trigonal ordered AlP₀.₅Sb₀.₅ [P3m1], ε = -1.5% along [112̄0], all other strain components zero by PBEsol → lowest optical phonon at the zone centre (negative if imaginary) 60.87 cm⁻¹
orthorhombic CuS₃Ta [Pnma] by r²SCAN → volume 20 Å³ per atom [experiment: volume 19.80 Å³/atom (diffraction)]